Computed values

Q: What does r2SCAN+rVV10 give for In3SnO6 (R3)?
A: The variation of reflectance R with polarisation at 633 nm is 2 points, the imaginary part of the interband dielectric function averaged over 800–2500 nm is 0.8, the average C_abs/V of a small sphere in water (λ = 700–1350 nm) is 38.5 μm² per μm³ and the average C_abs/V of a small sphere in water (λ = 400–700 nm) is 2.9 μm² per μm³.

Q: What does HSE06 give for monoclinic BiO2 (bismuth dioxide) (C2/c)?
A: The theoretical band gap is 2.35 eV.
In the lab, BiO2 (C2/c) shows an optical gap of 2.0 eV (at an unstated temperature).

Q: What does full matrix elements in PBEsol, on HSE06's bands give for WMoSe4 (P-6m2) (carriers: holes)?
A: The μp (full-matrix-element calculation) is 380 cm2/V·s.

Q: What does HSE06 give for monoclinic MnMoO4 (manganese molybdate) (Cm)?
A: The magnetization M is 0.00 μ_B/atom.

Q: What does HSE06 with spin-orbit coupling give for orthorhombic Ag2BiHg2Al4SbTe6 (Pmm2)?
A: The HSE06 spin-splitting energy ΔE at the CBM is 3 meV, the linear-in-k spin-splitting parameter of the conduction band edge from HSE06 is 0.61 eV Å, the Rashba-like share of the spin pattern at the bottom of the conduction band (HSE06 hybrid functional) is 0.00 %, the fraction of the CBM spin texture along a single axis (HSE06) is 51 %, the overall single-axis fraction of the CBM spin texture (HSE06) is 51 % and the valley splitting at the valence band maximum (HSE06) is 0.000 meV.

Task: estimate the PBEsol, with HSE06's band energies result for zinc-blende aluminum arsenide (carriers: electrons).
Answer: μn from full matrix elements, maximum over axes 540 cm2/V·s, product of the electron mobility and the 3/2 power of the relative DOS effective mass 350 cm2/V·s, electron transport relaxation time τe 100 fs, magnitude of the Seebeck coefficient at an electron concentration of 10¹⁸ cm⁻³ in that model 400 μV K⁻¹, acoustic-mode share of the resistance to electron transport, to the nearest 5 percent 15 % and n-type density-of-states effective mass from HSE06 bands 0.75 m_0

Task: estimate the full matrix elements in PBEsol, on HSE06's bands result for hexagonal Ga2AlP3 (P63mc) (carriers: holes).
Answer: μp (full-matrix-element calculation) 170 cm2/V·s

Q: What does r2SCAN give for orthorhombic TiWB2 (Amm2)?
A: The formation energy from the elements is -0.82 eV per atom.

Q: What does DD-r2SCANH with spin-orbit coupling give for K2HgCl4 (Pbam)?
A: The theoretical band gap is 5.31 eV.

Task: estimate the r2SCAN result for orthorhombic ordered Ta1.5Nb1.5Sn (Pmm2).
Answer: magnetization M 0.00 μ_B/atom

Task: estimate the r2SCAN, Reuss's bound at 300 K result for PaNiC2 (P4/nmm).
Answer: r2SCAN Reuss-averaged bulk modulus at 300 K 230.1 GPa

Q: What does r2SCAN+rVV10 give for rhombohedral LiHf4S7 (R3m)?
A: The formation energy from the elements is -1.72 eV per atom.

Q: What does Meep, on r2SCAN with the gap of HSE06 give for monoclinic Sr5Ga6O14 (P21/c)?
A: The wire grid polarizer contrast ratio at 193 nm is 7.2 dB and the transmittance of the wire-grid polariser at a wavelength of 193 nm is 64 %.

Q: What does r2SCAN give for Ti2WB2C2 (P-6m2)?
A: The mean atomic volume is 9.5 A^3/atom.

Q: What does r2SCAN give for tetragonal CuGaGeSiP4(001) surface (I-4)?
A: The surface energy is 1.06 J/m2.

Task: estimate the r2SCAN+U result for monoclinic Ca2FeOsO6 (P21).
Answer: G 77 GPa and Young's modulus 201 GPa

Task: estimate the r2SCAN+rVV10 result for zircon-type yttrium orthovanadate.
Answer: bulk modulus 144 GPa
In experiments on it, the bulk modulus is 130 GPa (powder, high-pressure X-ray diffraction in nitrogen).

Q: What does at 0 K, r2SCAN give for LiAgAl2Te4 (Pc)?
A: The max. clamped EO coefficient rij is 3.12 pm/V, the highest ratio of constant-strain n³r to relative permittivity along the field is 6.05 pm/V and the constant-strain EO figure of merit n³r in the most favorable direction is 51.8 pm/V.

Task: estimate the PBEsol result for tetragonal CaCuAg5 (I-4m2).
Answer: G 26 GPa and Young's modulus 70 GPa

Task: estimate the r2SCAN result for orthorhombic BaEr2PtO5 (Pnma) (temperature: 300).
Answer: highest principal lattice thermal conductivity (LTC) at 300 K from an r2SCAN phonon BTE calculation 2.02 W/(m·K), mean κ_lat at 300 K with no phonon–isotope scattering (r2SCAN phonon BTE) 1.74 W/(m·K), four-phonon contribution to the total scattering rate of heat-carrying phonons at 300 K (BTE, r2SCAN) 13.0 %, phonon MFP at 50% of cumulative κL at 300 K from the Boltzmann transport equation with r2SCAN 6.8 nm, lattice thermal conductivity κa at 300 K from r2SCAN BTE calculations 1.70 W/(m·K) and κL along b at 300 K (r2SCAN, phonon BTE) 2.02 W/(m·K)

Q: What does r2SCAN give for trigonal Mo2AlSi3 (P3112)?
A: The bulk modulus is 206 GPa.

Task: estimate the r2SCAN+rVV10 result for monoclinic BaAgBiSe3 (P21/m).
Answer: bulk modulus 42 GPa

Task: estimate the Boltzmann equation in r2SCAN+U result for monoclinic CuTi2O5 (C2/c) (remark: without scattering by spins).
Answer: lattice thermal conductivity anisotropy κ_max/κ_min at 300 K (r2SCAN+U, BTE) 1.41, lattice thermal conductivity along the least conductive direction at 300 K (BTE, r2SCAN+U) 4.76 W/(m·K), average lattice thermal conductivity at 300 K from the Boltzmann transport equation with r2SCAN+U 5.45 W/(m·K) and r2SCAN+U direction-averaged lattice thermal conductivity κL for 50 nm grains at 300 K 3.9 W/(m·K)

Q: What does r2SCAN give for Si3F10 (Pm) (gap: HSE06, wavelength: 589, thickness: 500)?
A: The theoretical Kane energy EP of the lowest direct interband transition is 2.69 eV.